Calculated properties

Within r2SCAN+rVV10, CsAuCl2 (space group I4/mcm, no. 140) is found to have a volume per atom of 32 A^3/atom. PdUO4 (space group P-1, no. 2) (spin-paired calculation) was studied in DFT (r2SCAN), where its volume per atom equals 14 A^3/atom. When Cs3CoCl5 (I4/mcm) is measured, the volume is 33.17 Å³/atom (10 K, diffraction). Cs3CoCl5 (space group I4/mcm, no. 140) was studied in DFT-PBE, where its volume per atom equals 36 A^3/atom. Within DFT (r2SCAN), Li3Sc6Ag5Si4 (space group P-62m) is found to have a volume per atom of 18 A^3/atom. Ca2Mg3N4 (space group P6_3/mmc, no. 194) was studied in DFT (r2SCAN), where its volume per atom equals 13 A^3/atom. Within r2SCAN+rVV10, CdAs2 (space group Pna2_1, no. 33) is found to have a volume per atom of 27 A^3/atom. Zr2TiBi3 (space group P6_3/mmc, no. 194) was studied in DFT (r2SCAN), where its volume per atom equals 26 A^3/atom. SrBiF6 (space group C222, no. 21) was studied in DFT (r2SCAN), where its volume per atom equals 15 A^3/atom. Within DFT (r2SCAN), CaMnCoB6 (space group Imm2, no. 44) is found to have a volume per atom of 9 A^3/atom. Experimentally, Sr0.5Ca0.5CO3 (Pmc21) has a volume of 12.24 Å³/atom (diffraction). ordered Sr0.5Ca0.5CO3 (space group Pmc2_1, no. 26) was studied in DFT (r2SCAN), where its volume per atom equals 12 A^3/atom. Within DFT (r2SCAN), LaPdGe (space group C2/m, no. 12) is found to have a volume per atom of 23 A^3/atom. MnFeO3(OH) (space group Pc, no. 7) was studied in r2SCAN+U, where its volume per atom equals 9 A^3/atom.